manganese(III) phosphate (MnPO4) [Cmcm, #63] by PBE -> calculated energy band gap 0.0 eV
K3NaNi2As4 [Pmmn, #59] by r2SCAN+rVV10 -> calculated energy band gap 0.3 eV
OsAsTe [P2_12_12, #18] by HSE06 -> calculated energy band gap 1.3 eV
Sr2PdH4 [R3m, #160] by r2SCAN+rVV10 -> calculated energy band gap 1.4 eV
Ca2Si5N8 [Cc] by HSE06 -> calculated energy band gap 4.7 eV; vs measured: optical gap 4.96 eV (roughly, at an unstated temperature, by diffuse reflection, on a powder)
KBe2H5 [P321] by HSE06 -> calculated energy band gap 6.2 eV
barium sulfate (BaSO4) [C2/c, #15] by HSE06 -> calculated energy band gap 7.8 eV
IrSiTe3 [R-3, #148] by HSE06 -> calculated energy band gap 1.2 eV
Ga4Se3S [P3m1] by r2SCAN -> calculated energy band gap 1.7 eV
KBiSc2Se6 [Cm] by HSE06+D3 -> calculated energy band gap 1.8 eV
Na3Al2(PO4)3 [Cc, #9] by HSE06 -> calculated energy band gap 7.1 eV
BiMnTe2I [C2/m, #12] by r2SCAN+rVV10 -> calculated energy band gap 1.2 eV
Al(SO4)F [Pnma, #62] by HSE06 -> calculated energy band gap 8.5 eV
potassium metaborate (KBO2) [I-42d, #122] by HSE06 -> calculated energy band gap 8.3 eV
K2FeIO6 [R-3m, #166] by HSE06 -> calculated energy band gap 2.9 eV
SrCrAs2 [P2_1/m, #11] by PBE -> calculated energy band gap 0.0 eV